Computed values

* tetragonal AlAu₃Sr₂Ge₄ (P-4m2), +0.8% uniaxial strain parallel to [001]: MS-B86bl density of states within about 0.2 eV of the Fermi level 0.297 states/eV per atom
* tetragonal InAlSc₄Si₄ (P4/m), applied [110]–[001] shear of +6.75%: r2SCAN meta-GGA reflectance at 589 nm 51.80 %, refractive index at 589 nm 3.788, extinction coefficient at 589 nm 2.917, refractive index at 193 nm 1.567, extinction coefficient at 193 nm 2.404
* hexagonal scandium monotelluride (P6₃/mmc), (10-10) biaxial strain, ε = +0.75%: MACE-MPA-0 (machine-learned potential) volume 25.6 Å³/atom [measured: unstrained ScTe (P63/mmc): volume 24.71 Å³/atom (293 K, diffraction)]
* tetragonal Al₅Co (P4/mmm): HSE06 hybrid DFT (remark: doubtful: it includes the strain energy of another functional's geometry) formation energy -0.14 eV/atom
* TaMo2Si3C6 (P3m1): SCAN+rVV10 formation energy 0.06 eV/atom
* trigonal InCo₃Mn₂ (P-3m1): MACE-MPA-0 (machine-learned potential) lowest optical phonon at the zone centre (negative if imaginary) 80.40 cm⁻¹
* tetragonal RhSr₂H₅ (I4mm): MACE-MPA-0 (machine-learned potential) formation energy -0.63 eV/atom
* orthorhombic AlIn₄As₄Sb (Imm2): DFT (PBEsol) elastic Debye temperature 241.9 K